DFT results

formula, space group, case, functional, result, lab value
tetragonal Pb3SnSe4, "P4/mmm, #123", -, DFT-PBEsol, atomic volume 27.9 Å^3/atom, -
monoclinic ordered GeS0.2Te0.8, "C2/m, #12", -, DFT-PBEsol, enthalpy of formation -0.10 eV atom⁻¹, -
tetragonal LaYH4, "P4/mmm, #123", "superlattice, 1/1 stacking", SevenNet-l3i5 (machine-learned potential), Voigt–Reuss–Hill shear modulus 26.43 GPa; Hill-averaged Young's modulus 70.60 GPa; ν_VRH 0.336; longitudinal wave speed c_L in a polycrystal 4.719 km/s; transverse acoustic velocity v_T in polycrystalline form 2.348 km/s; Debye temperature from elastic constants 330.4 K, -
orthorhombic Cu3Co, "Pmmm, #47", -, DFT (r2SCAN), D(E) averaged from about 0.2 eV below to about 0.2 eV above E_F 0.485 states/eV per atom; average Fermi velocity 4.897 10⁵ m/s; DOS spin polarization near E_F -41.44 %; Voigt–Reuss–Hill shear modulus 56.14 GPa; Hill-averaged Young's modulus 150.1 GPa; largest atomic spin magnetic moment 1.938 Bohr magnetons, -
orthorhombic HfMo2N2, "Immm, #71", at the lattice parameters of HfTi2N2, WC, D(E) averaged from about 0.2 eV below to about 0.2 eV above E_F 0.468 states/eV per atom, -
Ga4AlAs3Sb2, R3m, -1.2% biaxial strain in the (10-10) plane, PET-OMAD-S+D3(BJ) (machine-learned potential), atomic volume 23.8 Å^3/atom, -
scheelite scandium orthovanadate, -, under biaxial strain of -0.75% in the (001) plane, WC, computed band gap 2.33 eV, "unstrained ScVO4 (I41/amd): optical gap 3.49 eV (77 K, lowest band of the luminescence excitation spectrum)"
triclinic AlBr2I, "P-1, #2", -, r2SCAN+D3(BJ), longest I–neighbour distance in the first coordination sphere 2.474 Å, -
trigonal GaAlPBi, "P3m1, #156", -, PET-OMat-S (machine-learned potential), Voigt–Reuss–Hill shear modulus 21.30 GPa; Hill-averaged Young's modulus 55.71 GPa; elastic stiffness coefficient c11 84.41 GPa; elastic stiffness coefficient c12 34.74 GPa; elastic stiffness coefficient c13 24.37 GPa; elastic stiffness coefficient c33 99.41 GPa, -
orthorhombic Sc3Hf2AlRh6, "Immm, #71", -, hybrid DFT (HSE06), computed band gap 0.00 eV, -
cubic Li3Ga, "Fm-3m, #225", -, DFT (r2SCAN), density 2.363 g/cm^3; average nearest-neighbour interatomic distance 2.744 Å; a-axis lattice constant 6.337 Å; average nearest-neighbor distance at the 8-coordinate Li site 2.744 Å, -
PbZnSeTe, R3m, -, DFT-PBEsol, enthalpy of formation -0.33 eV atom⁻¹, -